Ca1 Ir1 O3 in Cmcm / r²SCAN / K0: 180 GPa [measured: bulk modulus = 181 GPa (single crystal, single-crystal compression to 8 GPa)]
Li3 O4 V1 in I-43m / r2SCAN+U / K0: 101 GPa
C6 Cs1 Ge3 Se6 Ta12 in P-62m / r²SCAN / K0: 72 GPa
A15 Ta / r²SCAN / K0: 207 GPa [measured: Ta (Im-3m): bulk modulus = 190 GPa (298 K)]
N1 Ni1 Pr1 Si1 in P4/nmm / r²SCAN / K0: 154 GPa
Cu10 Li12 Te11 in C2 / r2SCAN+rVV10 / K0: 56 GPa
Ge1 Hf2 O6 in I41/a / r²SCAN / K0: 231 GPa
ordered K0.5Na0.5H2N3O9 in P1 / r2SCAN+rVV10 / K0: 15 GPa
Cs2 O1 in Fd-3m / r2SCAN+rVV10 / K0: 14 GPa
Ba2 Li1 Sc1 Si2 in P-4m2 / r²SCAN / K0: 36 GPa
CdBe3S4 in P21 / r2SCAN+rVV10 / K0: 88 GPa
Pt2Cu in P-3m1 / r²SCAN / K0: 236 GPa
Ir1 Te2 in Pa-3 / r2SCAN+rVV10 / K0: 126 GPa [measured: bulk modulus = 126 GPa (powder)]
Na2 Se4 Zn1 Zr1 in Cm / r2SCAN+rVV10 / K0: 40 GPa
ordered Mg1.5Hg0.5SnSe4 in C2/m / r2SCAN+rVV10 / K0: 48 GPa
β-SnB4O7 / r²SCAN / K0: 146 GPa